DFT results

HSE06+D3 predicts that orthorhombic ClH2HgN (Pmma, #51) has a volume of 15.1 Å³ per atom. SevenNet-l3i5+D3(BJ) (machine-learned potential) gives orthorhombic O2SrZn (Cmcm, #63) a volume of 14.0 Å³ per atom. As measured, O2SrZn (Pnma) has a volume of 13.90 Å³/atom (diffraction). PET-OMAD-S (machine-learned potential) predicts that cubic AlB3N4 (P-43m, #215) (-3% uniaxial strain along [111]) has a volume of 6.8 Å³ per atom. PET-MAD-S 1.6 (machine-learned potential) predicts that orthorhombic In3NP2 (Imm2, #44) has a volume of 21.8 Å³ per atom. CHGNet 0.3.0 (machine-learned potential) predicts that rhombohedral Pb2SeTe (R-3m, #166) has a volume of 32.7 Å³ per atom. r2SCAN meta-GGA predicts that tetragonal Au2O2Sr (I41/amd, #141) has a volume of 17.5 Å³ per atom. r2SCAN meta-GGA predicts that orthorhombic Pb3SrTe4 (Cmmm, #65) has a volume of 35.7 Å³ per atom. r2SCAN meta-GGA predicts that alpha-Co (P63/mmc, #194) has a volume of 10.6 Å³ per atom. When it is measured, the volume is 11.07 Å³/atom (diffraction). PET-OMat-S (machine-learned potential) predicts that rhombohedral Ga2In2N5Ti (R3m, #160) has a volume of 13.6 Å³ per atom. r2SCAN+D3(BJ) predicts that orthorhombic CuGeIrS4 (Imma, #74) has a volume of 17.1 Å³ per atom. r2SCAN-L gives Sc4InSnC2 (P-6m2) a volume of 18.3 Å³ per atom. r2SCAN meta-GGA gives tetragonal Cl4CsMgRb (I4mm, #107) a volume of 30.3 Å³ per atom. PET-OMAD-S (machine-learned potential) gives hexagonal HfNiP (P-6m2, #187) (+1.2% biaxial strain in the (0001) plane) a volume of 14.3 Å³ per atom. DFT-LDA predicts that PtSi2 (Pnnm) has a volume of 15.5 Å³ per atom. r2SCAN meta-GGA gives monoclinic AlSn3Ta4V4 (P2/m, #10) a volume of 16.9 Å³ per atom. DFT-LDA predicts that Zr2GaN (R-3m) has a volume of 15.4 Å³ per atom. DFT-LDA gives trigonal S2Se4VZr2 (P3m1, #156) a volume of 20.8 Å³ per atom. DFT (PBEsol) gives orthorhombic O4Ra3Sr (Cmmm, #65) a volume of 21.3 Å³ per atom. AM05 gives CdBe3Te4 (R3m) a volume of 25.0 Å³ per atom. r2SCAN meta-GGA gives tetragonal Se4W (P4/mcc, #124) a volume of 22.7 Å³ per atom. r2SCAN+D4 gives monoclinic AlIn4P2Sb3 (Cm, #8) (+1% biaxial strain in the (001) plane) a volume of 29.9 Å³ per atom. HSE06+D3 predicts that orthorhombic Se2Si (Ibam, #72) (at 8 GPa) has a volume of 21.5 Å³ per atom. Experiment gives Se2Si (Ibam) at ambient pressure a volume of 28.25 Å³/atom (diffraction). SCAN predicts that trigonal Cd5HgS3Se3 (P3m1, #156) has a volume of 27.0 Å³ per atom. optB88-vdW predicts that orthorhombic BRh2 (Pnnm, #58) has a volume of 12.3 Å³ per atom.